[MACE-MPA-0 (machine-learned potential)] copper gallium sulfide (P6₃/mmc): cell volume per atom = 19.6 A^3/atom [expt.: CuGaS2 (I-42d): volume = 18.72 Å³/atom (diffraction)]